DFT results

[GFN1-xTB (tight binding)] 2H-tungsten diselenide, +0.8% biaxial strain parallel to (0001): mean atomic volume = 19.1 Å³ per atom; vs lab value: unstrained WSe2 (P63/mmc): volume = 20.26 Å³/atom (diffraction)
[HSEsol] scandium aluminate, 2D sheet: theoretical min. direct gap = 3.741 eV
[DFT (PBE)] TlKPb2I6 in P4/mmm: enthalpy of formation = -0.87 eV atom⁻¹
[MACE-MPA-0 (machine-learned potential)] SnSiGe2O8 in C2/m, C2/m order with 67% unlike pairs: mean atomic volume = 9.9 Å³ per atom
[DFT (PBEsol)] Hf2NbN3 in P-3m1: density ρ = 12.25 g/cm^3, a = 3.163 Å, c = 7.697 Å
[PBE+D3(BJ)] HfSSe in P3m1, -1% biaxial strain parallel to (0001): min. optical phonon freq. at Γ (imag. as negative) = 107.9 cm-1
[DFT (PBEsol)] AlBN2 in P3m1: min. optical phonon freq. at Γ (imag. as negative) = 301.7 cm-1, average ε∞ = 4.936
[PBE+D3(BJ)] 1T-titanium diselenide, +1% biaxial strain parallel to (0001): density of states N(E) averaged over approximately EF ± 0.2 eV = 0.307 states/eV per atom, Fermi velocity averaged over the Fermi surface = 3.972 10⁵ m/s, energy difference ΔE with respect to the unstrained lattice = 1.412 meV atom⁻¹, average in-plane stress (σxx + σyy)/2 (tensile > 0) = 1.305 GPa
[DFT (PBEsol)] HfNbTi2O8 in Cmmm: density of states N(E) averaged over approximately EF ± 0.4 eV = 0.474 states/eV per atom, spin polarization near the Fermi level = 25.64 %, largest atomic spin magnetic moment = 0.180 Bohr magnetons
[DFT (PBE)] β-manganese pyrovanadate, under biaxial strain of +3% in the (100) plane, other dimensions fixed: largest atomic spin magnetic moment = 4.323 Bohr magnetons, energy difference ΔE with respect to the unstrained lattice = 15.82 meV atom⁻¹, average in-plane stress (σxx + σyy)/2 (tensile > 0) = 6.537 GPa; vs lab value: unstrained Mn2V2O7 (alpha, triclinic, P-1): ordered moment = 5.19 μB (single crystal, for Mn, 4 K, single-crystal neutron diffraction refinement)
[DFT (PBEsol)] SmNiFeGa2 in I-4m2 (remark: not the ground state): density ρ = 8.122 g/cm^3, mean nearest-neighbour distance = 2.518 Å, a = 3.973 Å, c = 10.47 Å, average nearest-neighbor distance at the 4-coordinate Ga site = 2.371 Å
[HSE06@PBE] tetragonal zirconium dioxide, -2.25% [110] uniaxial strain, lateral dimensions fixed: theoretical electronic band gap = 6.09 eV; vs lab value: unstrained ZrO2 (tetragonal, P42/nmc): band gap = 5.8 eV
[PBE+D3(BJ)] MgSnO2 in Imma, -2.4% [010] uniaxial strain: mean atomic volume = 16.3 Å³ per atom
[PBE+D3(BJ)] monoclinic tantalum ditelluride in C2/m, -1% [100] uniaxial strain: theoretical electronic band gap = 0.00 eV; vs lab value: unstrained TaTe2 (C2/m): band gap = 0 eV (metallic, no gap)
[DFT-LDA] Mg2GeSiO6 in Cc (remark: doubtful: it includes the strain energy of another functional's geometry): enthalpy of formation = -2.75 eV atom⁻¹
[DFT (PBE)] TiTaNb5N7 in Cm: density of states N(E) averaged over approximately EF ± 0.4 eV = 0.424 states/eV per atom
[DFT (PBEsol)] Ga2AlBAs4 in P3m1: min. optical phonon freq. at Γ (imag. as negative) = 48.60 cm-1
[SevenNet-l3i5 (machine-learned potential)] CuFeP in P-62m: enthalpy of formation = -0.10 eV atom⁻¹
[PET-OMat-S (machine-learned potential)] Pd5AuSn2 in Amm2: min. optical phonon freq. at Γ (imag. as negative) = 42.36 cm-1
[DFT (PBE)] ZrZn2Ge in P4/mmm: mean atomic volume = 16.8 Å³ per atom
[DFT-LDA] MnFe2 in C2/m, -1.2% [001] uniaxial strain: net magnetization = 0.00 μ_B/atom
[MACE-MPA-0+D3(BJ) (machine-learned potential)] ordered Mg0.75Zn0.25O in P4/mmm, external pressure of 2.5 GPa: min. optical phonon freq. at Γ (imag. as negative) = 139.7 cm-1
[DFT (PBEsol)] tetrairon nitride in R-3m (remark: doubtful): largest atomic spin magnetic moment = 2.468 Bohr magnetons; vs lab value: Fe4N (E2_1 cubic, Pm-3m): ordered moment = 2.01 μB (for Fe, 3c site)
[SevenNet-l3i5 (machine-learned potential)] ScGaO3 in R32: C44 = 66.65 GPa, ν_VRH = 0.319, vL (polycrystal) = 7.566 km/s, isotropic aggregate VS = 3.897 km/s, ΘD (elastic) = 583.9 K
[HSEsol] LiNiP2O7 in C2, -1.6% biaxial strain parallel to (100): theoretical electronic band gap = 1.67 eV
[HSE06@PBE] NaCl-type cesium fluoride: theoretical min. direct gap = 7.588 eV
[PET-OMat-S (machine-learned potential)] Co2Pd2SiGe in P-6m2 (remark: not the ground state): mean atomic volume = 13.2 Å³ per atom
[DFT (PBEsol)] 2H-CuInO2 in P63/mmc, +2% uniaxial strain along [0001] (remark: doubtful: the gap is so narrow that the bands may be inverted): effective mass of electrons = 0.46 m_0
[DFT (PBEsol)] HfWO4 in Pc: theoretical electronic band gap = 0.00 eV
[MACE-MPA-0 (machine-learned potential)] Na4RuPtSb4 in C2/m, +2.25% [010] uniaxial strain, lateral dimensions fixed: energy difference ΔE with respect to the unstrained lattice = 1.812 meV atom⁻¹, stress along the uniaxial loading direction (positive for tension) = 0.947 GPa
[DFT (PBE)] Rb2WCl6 in Fm-3m: ν_VRH = 0.290, vL (polycrystal) = 2.239 km/s, isotropic aggregate VS = 1.217 km/s, ΘD (elastic) = 130.9 K
[DFT (PBEsol)] 2H delafossite silver aluminate, +4.5% biaxial strain parallel to (0001): static k value = 10.6